r2SCAN+D3(BJ) run on PTe in C2/m (remark: doubtful: the cell's symmetry or starting geometry may have kept it from a lower structure) finished: V/N = 23.6 A^3/atom
MACE-MPA-0 (machine-learned potential) run on Bi3Cu8In6SbSn6 in Pm, #6 finished: V/N = 23.6 A^3/atom
r2SCAN+D3(BJ) run on Ga6In2SSe7 in Cm, #8 finished: V/N = 25.6 A^3/atom
GGA-PBEsol run on Al5Cu2Ru3 in P2/m, #10 finished: V/N = 13.1 A^3/atom
GGA-PBEsol run on AuCa4Cd3Zn8 in Cm, #8 finished: V/N = 19.9 A^3/atom
r²SCAN run on S4V5 in I4/m, #87 finished: V/N = 14.0 A^3/atom [measured: volume = 14.47 Å³/atom (diffraction)]
GGA-PBEsol run on GeHf6Sn2 in P-62m, #189 finished: V/N = 20.6 A^3/atom
GGA-PBEsol run on IrNiTaZn in I-4m2, #119 finished: V/N = 13.7 A^3/atom
GGA-PBEsol run on Ir2CuAl4 in R-3m finished: V/N = 14.6 A^3/atom
PET-OMAD-S (machine-learned potential) run on Al5AsSe2Te2 in Immm, #71 finished: V/N = 21.1 A^3/atom
TPSSh run on ScAgSnS4 in Imma finished: V/N = 22.4 A^3/atom
r2SCAN+D3(BJ)-ATM run on CN3Nb2Zr2 in R3m, #160 finished: V/N = 11.5 A^3/atom
GGA-PBEsol run on GeNbTa4 in Amm2, #38 finished: V/N = 17.1 A^3/atom
GGA-PBEsol run on Cs2MnF2Cl4 in I4/mmm finished: V/N = 26.8 A^3/atom
GGA-PBEsol run on Al2Co3Ta in P4/mmm, #123 finished: V/N = 12.0 A^3/atom
MACE-MPA-0 (machine-learned potential) run on BiSb3Te6 in P2_1/m, #11 (remark: doubtful: it relaxed to a cell whose proportions differ from the given one's by over 8%) finished: V/N = 36.6 A^3/atom